First-principles data

SbBr$_3$ in P$\bar{1}$, at 1 GPa; rVV10; a-axis lattice constant: 6.624 Å; b-axis lattice constant: 6.925 Å; unit-cell parameter c: 6.924 Å; crystal density: 4.651 g/cm³; mean nearest-neighbour (NN) spacing: 2.848 Å; shortest Br nearest-neighbour distance: 2.844 Å; vs experimental value: SbBr3 (phase not stated) at ambient pressure: density 4.35 g/cm³ (298 K)
AlN in P4$_2$/mnm; DFT-HSE06; calculated E$_g$^dir: 5.215 eV; vs experimental value: AlN (F-43m): smallest direct gap 5.93 eV (film, spectroscopic ellipsometry)
SO$_2$ in P2$_1$2$_1$2$_1$, at 8 GPa; r²SCAN+D3(BJ)-ATM; V/N: 12.6 A^3/atom; vs experimental value: SO2 (Aea2) at ambient pressure: volume 18.45 Å³/atom (143 K, diffraction)
LiRhIn$_2$ in Fm$\bar{3}$m; PET-OMAD-S (machine-learned potential); v$_L$ (polycrystal): 4.176 km s⁻¹; v$_t$ (polycrystal): 2.112 km s⁻¹; θ$_D$ from the mean sound velocity: 276.5 K
BaSiCl5F in I4mm; DFT-r2SCAN (remark: doubtful); m$_e$*: 0.90 mₑ
Mo$_3$SiGe$_5$ in C2; DFT-r2SCAN; formation energy from the elements: -0.10 eV atom⁻¹
Au$_2$GeS$_3$ in Cc; optB88-vdW; calculated E$_g$^dir: 0.305 eV
Ba4SnGeSeS7 in P1; DFT-HSE06; v$_t$ (polycrystal): 1.776 km s⁻¹; θ$_D$ from the mean sound velocity: 189.6 K
Pb3CdSSe3 in Cm; GLLB-SC (remark: doubtful); m$_e$*: 0.22 mₑ
Hf3ScP4 in P3m1; DFT-r2SCAN; formation energy from the elements: -1.50 eV atom⁻¹
ordered Ba$_{0.25}$Sr$_{0.25}$Ca$_{0.5}$S$_2$ in P2; DFT-r2SCAN; V/N: 25.7 A^3/atom
La3Y3InGa2Ge3 in C2, +1.5% biaxial strain in the (001) plane; DFT-PBEsol (remark: without LO-TO splitting); top zone-centre optical mode: 186 cm^-1
M'-type YTaO$_4$, -1% biaxial strain in the (100) plane; CHGNet 0.3.0 (machine-learned potential); strain-induced change in total energy: 1.637 meV per atom; mean biaxial stress (tension positive): -2.148 GPa
ordered Ta$_{0.5}$Nb$_{0.5}$W$_3$ in Cmmm; r²SCAN+SOC; electronic DOS in a window of about ±0.2 eV centered on the Fermi energy: 0.352 states/eV per atom
PdNi$_2$InSb in P3m1, at 7.5 GPa; mBEEF; V/N: 15.3 A^3/atom
FeVF6 in Fm-3m; PBEsol+DMFT (remark: not the ground state); calculated band gap: 1.94 eV
ordered Al$_{0.5}$In$_{0.5}$Pt in Cmcm, on the lattice of MgPt2In; HISS; electronic DOS in a window of about ±0.2 eV centered on the Fermi energy: 0.284 states/eV per atom
BaCu$_2$ in Fd$\bar{3}$m; WC; calculated band gap: 0.00 eV
Ba2Sr2CuPdO4Se2 in I-4m2; DFT-r2SCAN; V/N: 19.6 A^3/atom
Ga$_2$Te$_5$ in I4/m, +2.4% uniaxial strain along [001], other dimensions held; TASK; calculated E$_g$^dir: 1.813 eV; vs experimental value: Ga2Te5 (I4/m): smallest direct gap 1.36 eV (film, optical absorption corrected for scattering)
Y$_3$As$_2$Se in C2/m; DFT-r2SCAN; electronic DOS in a window of about ±0.4 eV centered on the Fermi energy: 0.278 states/eV per atom; ω$_{max}$(Γ) of the simulation cell: 208.9 cm^-1
InAl2P2As in Cm; DFT-PBEsol; softest optical mode frequency at q = 0 (negative if unstable): 77.29 cm^-1; mean electronic dielectric constant ε$_∞$: 9.603; directionally averaged lattice thermal conductivity κ$_L$ at 300 K: 21.71 W m-1 K-1; isotopically pure lattice thermal conductivity κ$_{pure}$ at 300 K, averaged over x, y and z: 21.75 W m-1 K-1; orientationally averaged refractive index in the long-wavelength limit: 3.099
BeInAlTeSe$_3$ in P1; DFT-PBEsol; K$_0$: 42 GPa
Y2ZnGa in Immm; DFT-HSE06; calculated band gap: 0.00 eV